Simulation summary

r2SCAN predicts that SrAl2Sb2O7 [#155] has a volume of 16.1 Å³ per atom.

r2SCAN predicts that γ-tungsten oxide (W18O49) has a volume of 13.2 Å³ per atom. Experiment gives it a volume of 13.16 Å³/atom (diffraction).

r²SCANh gives Be8Cd8Ge16BiP31 [#1] a volume of 20.1 Å³ per atom.

r2SCAN predicts that BaMg2Si2O7 [#15] has a volume of 13.2 Å³ per atom. Experimentally, BaMg2Si2O7 (C2/c) has a volume of 13.19 Å³/atom (diffraction).

r2SCAN gives Dy3OsSi3 [#12] a volume of 20.1 Å³ per atom.

r2SCAN gives Ba2Mg6Si3 [#189] a volume of 26.0 Å³ per atom.

r2SCAN gives Au2TeS [#8] a volume of 25.9 Å³ per atom.

r2SCAN predicts that LiSnTe2 [#166] has a volume of 27.8 Å³ per atom.

r2SCAN gives Dy4As3S [#139] a volume of 23.5 Å³ per atom.

r2SCAN predicts that La3Pd4Si4 [#71] has a volume of 20.5 Å³ per atom.

r2SCAN predicts that NiGeF6 [#148] has a volume of 11.4 Å³ per atom.

r²SCAN+rVV10 predicts that ScZr7N8 [#12] has a volume of 11.9 Å³ per atom.